DFT results

PBEsol+SOC run on tetragonal Co3Ni2 (space group P4/mmm), +1.5% isotropic strain within the (110) plane finished: N(E) within ~0.2 eV of E_F = 1.113 states/eV per atom, maximum local spin moment = 1.689 μ_B, magnitude of the largest atomic orbital magnetic moment = 0.073 μ_B
PBEsol run on Ta2Co (space group I4/mcm), -1.6% uniaxial strain along [001] (remark: doubtful: the average over energy may be far from the value at the Fermi level itself, and can even change the other way) finished: N(E) within ~0.2 eV of E_F = 0.819 states/eV per atom
SOGGA run on tetragonal Pb2ZnSnTe4 (space group P4/mmm), pressure: 1 GPa finished: N(E) within ~0.2 eV of E_F = 0.222 states/eV per atom
MACE-MPA-0 (machine-learned potential) run on tetragonal MnPd3Zn4 (space group P4/mmm) finished: volume = 14.3 Å³ per atom
PBEsol run on CsPtO6I (space group P312) finished: enthalpy of formation = -0.87 eV atom⁻¹
LDA run on L21 MnNi2Sb, +2% [001] uniaxial strain, lateral dimensions fixed finished: net magnetization = 1.02 Bohr magnetons per atom; vs experiment: unstrained MnNi2Sb (Fm-3m): saturation moment per atom 0.805 μB (low-temperature magnetization)
PBEsol run on BaFeS2O8 (space group P-3m1), +0.75% uniaxial strain along [0001] finished: volume = 14.3 Å³ per atom
DD-RSH-CAM run on orthorhombic HfTiO4 (space group Cmmm) finished: calculated lowest direct bandgap = 4.853 eV
PBEsol run on AlGa4NP4 (space group P1), -1.6% biaxial strain in the (001) plane finished: volume = 17.6 Å³ per atom
LDA run on orthorhombic Mg6CuGa (space group Amm2) (remark: doubtful: the k-mesh, or the interpolation on it, may be too coarse) finished: N(E) within ~0.2 eV of E_F = 0.285 states/eV per atom
PBEsol run on tetragonal Ti2Cu2WRu3 (space group P4mm), at the lattice parameters of Ta2Ti2WRu3 finished: elastic stiffness constant C44 = 74.17 GPa, Voigt-Reuss-Hill Poisson ratio ν_VRH = 0.254, longitudinal wave speed c_L in a polycrystal = 4.337 km s⁻¹, polycrystalline transverse sound velocity = 2.492 km s⁻¹, Debye temperature Θ_D from the average sound velocity = 332.9 K
PBEsol run on PtCuO2 (space group P2/m), on the lattice of PtAgO2 finished: nearest-neighbor distance averaged over all atoms = 2.025 angstrom, average Cu-site bond length (2 nearest neighbors) = 2.025 angstrom
WC run on tetragonal TaPd6Sb (space group P4/mmm) finished: N(E) within ~0.2 eV of E_F = 0.585 states/eV per atom
PBEsol run on Rb4KNaBi2 (space group P-6m2) finished: enthalpy of formation = -0.37 eV atom⁻¹
MACE-MPA-0 (machine-learned potential) run on AuCu3-type YTl3, at the lattice parameters of UTl3 finished: frequency of the highest optical mode at Γ in the computed cell = 112.8 cm^-1
PET-OMat-S (machine-learned potential) run on Ag2AuIn4 (space group C2/m) finished: volume = 24.2 Å³ per atom